perovskite KMgF3 (Pm-3m): calculated and measured properties

Lattice thermal conductivity at 300 K. Calculations give 5.67 W/(m K) with PET-OMAD-S (machine-learned potential), 7.587 W/(m K) with PET-MAD-S 1.6 (machine-learned potential), 7.4 W/(m K) with r²SCAN, 5.954 W/(m K) with PET-OMat-S (machine-learned potential), 6.033 W/(m K) with PBEsol and 8.329 W/(m K) with PET-MAD-S 1.6+D3(BJ) (machine-learned potential). In the lab it is 10 W/(m K) (thermal conductivity, 295 K).

Mean speed of sound. Calculations give 4.46 km/s with r²SCAN. Measurements give 4.29 km/s (295 K, average sound velocity).

Longitudinal speed of sound. Calculations give 6.947 km/s with LDA, 6.423 km/s with PBE, 6.615 km/s with PBE+D3(BJ), 6.512 km/s with PET-OMAD-S (machine-learned potential), 6.496 km/s with WC, 6.917 km/s with PET-MAD-S 1.6 (machine-learned potential), 6.412 km/s with SevenNet-l3i5 (machine-learned potential), 6.576 km/s with PBEsol, 6.889 km/s with r²SCAN and 6.426 km/s with PET-OMat-S (machine-learned potential). In the lab it is 6.62 km/s (perovskite structure, polycrystal) and 6.669 km/s (cubic perovskite, 293 K, Hill average of single-crystal elastic constants, ultrasonic pulse).

Poisson's ratio. Calculations give 0.233 with HSE06, 0.232 with HSEsol, 0.23 with r²SCAN, 0.237 with B3LYP, 0.244 with LDA, 0.23 with SCAN, 0.237 with PET-OMat-S (machine-learned potential), 0.234 with PBE, 0.235 with PBEsol, 0.232 with PBE0, 0.232 with WC, 0.23 with r2SCAN+rVV10, 0.23 with r2SCAN0 and 0.23 with PET-MAD-S 1.6 (machine-learned potential). Measurements give 0.234 (cubic perovskite, 298 K, Hill average of single-crystal elastic constants, ultrasonic pulse).

C44. Calculations give 47.8 GPa with optB88-vdW, 48.2 GPa with HSE06, 45.38 GPa with PBEsol, 46.91 GPa with PBE+D3(BJ), 43.67 GPa with PET-OMat-S (machine-learned potential), 48.1 GPa with PBE0, 46.7 GPa with revTPSS, 49.4 GPa with LDA, 51.6 GPa with r²SCAN, 44.7 GPa with WC, 44.2 GPa with AM05, 46.7 GPa with rev-vdW-DF2, 50.7 GPa with r2SCAN+D4 and 43.83 GPa with PBE. Measurements give 49.83 GPa and 50 GPa (298 K, ultrasonic pulse superposition).

Electronic dielectric constant. Calculations give 2.071 with PBE, 2.03 with r2SCAN+D3(BJ)-ATM, 2.03 with r²SCAN, 2.02 with RPBE, 2.116 with PBEsol, 1.98 with PBE0, 1.99 with r2SCAN with independent particles and HSE06's gap, on the r2SCAN structure, 2.05 with revPBE+D3, 2.03 with r2SCAN+D3, 1.98 with HSE06, 2.03 with r2SCAN, on the r2SCAN+rVV10 structure, 2.04 with BLYP, 2.16 with LDA and 2.03 with revPBE. In the lab it is 1.85 (single crystal, infrared reflectivity at room temperature) and 2.04 (cubic perovskite).

Lattice constant a. Calculations give 3.982 Å with MS2, 4.005 Å with HSE06, 3.997 Å with vdW-DF3-opt2, 3.988 Å with PBEsol, 3.956 Å with SCAN, 4.054 Å with PBE, 3.973 Å with r2SCAN+D4, 4.121 Å with revPBE, 3.971 Å with r²SCAN, 4.004 Å with PBE0, 3.908 Å with LDA, 3.978 Å with r2SCAN-L, 3.959 Å with HSE06+D3 and 4.047 Å with revPBE+D3. Experiment gives 4.01 Å (perovskite, cubic perovskite cell).

Transverse speed of sound. Calculations give 3.775 km/s with PET-OMat-S (machine-learned potential), 4.095 km/s with PET-MAD-S 1.6 (machine-learned potential), 3.908 km/s with PBE+D3(BJ), 3.836 km/s with WC, 4.077 km/s with r²SCAN, 3.867 km/s with PBEsol, 3.784 km/s with PBE, 4.043 km/s with LDA, 3.781 km/s with SevenNet-l3i5 (machine-learned potential) and 3.824 km/s with PET-OMAD-S (machine-learned potential). Experiment gives 3.938 km/s (cubic perovskite, 298 K, Hill average of single-crystal elastic constants, ultrasonic pulse), 3.934 km/s (cubic perovskite, 293 K, Hill average of single-crystal elastic constants, ultrasonic pulse) and 3.87 km/s (perovskite structure, polycrystal).

C12. Calculations give 39.78 GPa with PBEsol, 42.9 GPa with B3LYP, 42.8 GPa with r²SCAN, 39.2 GPa with optB86b-vdW, 35.1 GPa with RPBE, 40.6 GPa with optB88-vdW, 43 GPa with HSE06+D3, 41.7 GPa with PBE0, 38.7 GPa with PBE, 42.8 GPa with r2SCAN+D4, 46.88 GPa with LDA, 43.1 GPa with r2SCAN+D3, 42.1 GPa with HSE06 and 44.5 GPa with r2SCAN0. In the lab it is 44.1 GPa (298 K, ultrasonic pulse superposition) and 43.6 GPa.

Bulk modulus. Calculations give 78.1 GPa with r²SCAN, 66.56 GPa with PBE, 71 GPa with rev-vdW-DF2, 73 GPa with PBE0, 74.4 GPa with PET-MAD, Reuss's bound at 300 K, on a structure that the potential relaxed and DFT didn't, 71.1 GPa with vdW-DF2, 67.2 GPa with AM05, 77.9 GPa with RPA, on the r2SCAN structure, 62.9 GPa with BEEF-vdW, 71.7 GPa with r2SCAN, Reuss's bound at 300 K, 73.2 GPa with HSE06, 88.69 GPa with LDA, 73.24 GPa with PBEsol and 81.14 GPa with PET-MAD-S 1.6 (machine-learned potential). Experiment gives 75 GPa (cubic perovskite, adiabatic) and 75.1 GPa (adiabatic).